Computed values

Q: What does DD-r2SCANH with spin-orbit coupling give for BaHgO2 [R-3m]?
A: The lowest direct band-to-band transition energy minus band gap in DD-r2SCANH is 0.00 eV.

Task: estimate the r²SCAN result for Li2ZrAu [F-43m].
Answer: largest local moment 0.23 μB, magnetisation μ0M 0.12 T, abs((N_↑ − N_↓)/(N_↑ + N_↓)) at EF 12 % and ferromagnetic stabilization energy relative to the lowest competing magnetic order 9 meV per magnetic atom

Q: What does r2SCAN+rVV10 give for Ag2AuSbTe3 [Cc]?
A: The computed volume deformation potential aV of the bandgap is 2.19 eV, the hydrostatic pressure coefficient of Eg is -64.8 meV per GPa and the computed direct-gap volume deformation potential aV is 2.70 eV.

Q: What does GGA-PBE give for Fe2P2Sr [I4/mmm]?
A: The heat of formation is -0.85 eV/atom.

Task: estimate the r²SCAN result for AsCsRb2 [Fm-3m].
Answer: density ρ 4.02 g/cc and energy of cohesion 1.66 eV/atom

As measured, SrFe0.5Co0.5O3 (alloy, Pm-3m) has a saturation moment per atom of 0.604 μB.
Q: What does r2SCAN+U give for CoFeO6Sr2 [I4/mmm]?
A: The largest local moment is 3.28 μB, the magnetisation μ0M is 0.72 T and the abs((N_↑ − N_↓)/(N_↑ + N_↓)) at EF is 65 %.

Q: What does r²SCAN give for Ba3Mn4Ni2P6 [Fmmm]?
A: The computed electronic band gap is 0.00 eV.

Q: What does r²SCAN give for PTe2Zr2 [R-3m]?
A: The average volume per atom is 26.1 Å³/atom.

Q: What does r²SCAN give for BO4PbSc [Pnma] (spin-paired calculation)?
A: The density ρ is 5.70 g/cc and the energy of cohesion is 6.18 eV/atom.

Task: estimate the r2SCAN+rVV10 result for AlCsI2Se [Immm].
Answer: heat of formation -1.27 eV/atom

Task: estimate the GGA-PBE result for B2Ir5Sc2V [P4/mbm].
Answer: heat of formation -0.76 eV/atom

Task: estimate the r2SCAN+rVV10 result for ClFeHO [C2/m].
Answer: average volume per atom 13.1 Å³/atom

Q: What does r²SCAN give for Al3Ta4V3W6 [Pmm2]?
A: The heat of formation is -0.11 eV/atom.

Q: What does r²SCAN give for BeBr4Cu2 [I-42m]?
A: The computed electronic band gap is 2.32 eV.

Task: estimate the HSEsol result for Cl6HfKTl [Pc].
Answer: computed electronic band gap 4.74 eV

Task: estimate the r²SCAN result for MnO2Zn [R-3m].
Answer: average volume per atom 10.3 Å³/atom

Task: estimate the r2SCAN+rVV10 result for B2Ba3Sb2Se8 [C2/m].
Answer: average volume per atom 30.2 Å³/atom

Task: estimate the r²SCAN result for praseodymium niobate [C2/c].
Answer: average volume per atom 13.7 Å³/atom

Q: What does r²SCAN give for F2IrO2 [I4_1md]?
A: The heat of formation is -0.92 eV/atom.

Q: What does the learned potential PET-MAD, at its own relaxed structure and not DFT's give for Hf2Ti3Ge3B [P63/mcm]?
A: The MLIP-relaxed volume is 15.89 Å³/atom, the MLIP formation energy (MLIP-relaxed structures) is -0.726 eV/atom and the ML-potential decomposition energy (negative if stable, all structures relaxed with the same potential) is 123 meV per atom.

Q: What does PBE0 give for F3LiMg [R3c]?
A: The heat of formation is -3.44 eV/atom.

Q: What does r²SCAN give for LiMgAlF6 [P2]?
A: The density ρ is 3.29 g/cc, the E_compound − E_competing phases is 15 meV per atom and the energy of cohesion is 5.06 eV/atom.

Measurements on CoCl2 (R-3m) find a Curie-Weiss temperature of 38 K.
Task: estimate the r2SCAN+U+rVV10 fit to orders result for CdCl2-type cobalt dichloride.
Answer: magnon bandwidth from energy mapping 10 meV, Curie–Weiss temperature ΘCW from exchange parameters fitted to magnetic orderings 28 K and magnon velocity from energy mapping 0.5 km/s

Q: What does r²SCAN give for Gd2O5U [R-3m]?
A: The average volume per atom is 14.0 Å³/atom.

Q: What does r2SCAN+rVV10 give for CdF6Ni [R-3]?
A: The modulus of rigidity is 6 GPa and the E-modulus is 16 GPa.

Q: What does r²SCAN give for Ba2Cu2O5 [Pmmm]?
A: The heat of formation is -1.67 eV/atom.

Task: estimate the GGA-PBE result for Co6MgP4 [P-6m2].
Answer: computed electronic band gap 0.00 eV

Q: What does r²SCAN give for Ni8S8V [Fm-3m]?
A: The largest local moment is 1.48 μB, the magnetisation μ0M is 0.00 T, the abs((N_↑ − N_↓)/(N_↑ + N_↓)) at EF is 43 % and the ferromagnetic stabilization energy relative to the lowest competing magnetic order is 52 meV per magnetic atom.

Q: What does r²SCAN give for Al2Cu3Mn4Ni3 [P-6m2]?
A: The heat of formation is -0.27 eV/atom.

Task: estimate the GGA-PBE result for AlF6KLi2 [C2/m].
Answer: heat of formation -3.20 eV/atom

Q: What does PBEsol, harmonic give for MgSnTe4Tl2 [I-42m] (element: Tl)?
A: The 1D u_rms (Tl, 298 K, PBEsol) is 0.195 Å.

As measured, Ba2BiLaO6 (C2/m) has a band gap of 1.6 eV (optical absorption).
Task: estimate the HSE result for Ba2BiLaO6 [I4/m].
Answer: computed minimum direct band gap 3.96 eV, density ρ 7.07 g/cc and E_compound − E_competing phases -67 meV per atom